L10 VIr in P4/mmm / GW (G0W0@PBE) / calculated energy band gap 0.00 eV
Bi2O2S in P-3m1, -2% biaxial strain parallel to (0001) / DD-r²SCANH / calculated energy band gap 2.41 eV
KGaC2O6 in R-3 / AM05 / calculated energy band gap 3.86 eV
WTe2 in R3m, -1.5% biaxial strain parallel to (0001) / DD-RSH-CAM / calculated energy band gap 1.31 eV; vs lab value: WTe2 (1T' monolayer, Pmn21): band gap 0.06 eV (monolayer, film, doped, ARPES)
full-Heusler Co2FeAl, -3.6% [001] uniaxial strain, lateral dimensions fixed / HSE / calculated energy band gap 0.00 eV
CrRu3 in Pm-3m / GW (G0W0@PBEsol) / calculated energy band gap 0.00 eV
La4RuCu in Cmmm / GGA-PBEsol / calculated energy band gap 0.00 eV
Cd3PBrI2 in Pm, uniaxial strain ε = +0.75% along [010] / DSH / calculated energy band gap 2.90 eV